Al2Ga2InN5 (Imm2) | DFT-LDA | computed smallest direct gap: 1.543 eV
SiN2 (Pa-3), -2.4% biaxial strain in the (001) plane | GFN1-xTB (tight binding) | computed smallest direct gap: 7.084 eV
CdPb2SSe2 (P-3m1) | HSE | computed smallest direct gap: 1.094 eV | hole mass (harmonic mean over directions): 0.385 m_e
Al2CS (I-42d) | HSE | computed smallest direct gap: 2.531 eV
Na3Br2Cl (Cmcm) | DD-r2SCANH | computed smallest direct gap: 7.596 eV
GaInAs2O8 (P-1), using the InGaSb2O8 cell parameters | r²SCAN | computed smallest direct gap: 0.285 eV
3C-SiC (F-43m), +2.25% shear strain between [110] and [001] | DD-PBE0 | computed smallest direct gap: 5.561 eV [experimental value: unstrained SiC (3C, F-43m): smallest direct gap = 6.0 eV (298 K)]
Ga2Tl2S3Te (P3m1), 2 GPa | GW (G0W0 from PBE) | computed smallest direct gap: 0.261 eV
Pt2SnS6 (C2/m) | r²SCAN | computed smallest direct gap: 1.699 eV
Al3Ga2P2Sb3 (R3m) | r2SCAN+SOC | computed smallest direct gap: 0.557 eV
Zn3CdO4 (R3m) | r2SCAN+D3(BJ)-ATM | computed smallest direct gap: 0.534 eV [experimental value: Zn3CdO4 (alloy, P63mc): band gap = 2.46 eV (film, near-band-edge luminescence)]
SnHgCuNaSe4 (I-4), biaxially strained by -1.2% in the (110) plane | HSE | computed smallest direct gap: 0.985 eV | energy relative to the unstrained cell: 2.127 meV/atom | mean in-plane stress, positive in tension: -1.008 GPa
monoclinic Cu2GeS3 (Cc), +1.6% uniaxial strain along [001], other dimensions held | HSE | computed smallest direct gap: 1.151 eV [experimental value: unstrained Cu2GeS3 (Cc): band gap = 1.59 eV (exciton photoluminescence)]
Zn2SiO4 (I-42m), uniaxial [001] strain of +0.5% | PBE0 | computed smallest direct gap: 5.866 eV [experimental value: unstrained Zn2SiO4 (willemite, R-3): band gap = 5.4 eV]
GaZnAsS (R3m), (0001) plane strained biaxially by +2.25%, remaining dimensions unchanged | HSE | computed smallest direct gap: 1.763 eV
La2O2Te (P-3m1) | HISS | computed smallest direct gap: 2.385 eV | hole mass (harmonic mean over directions): 0.490 m_e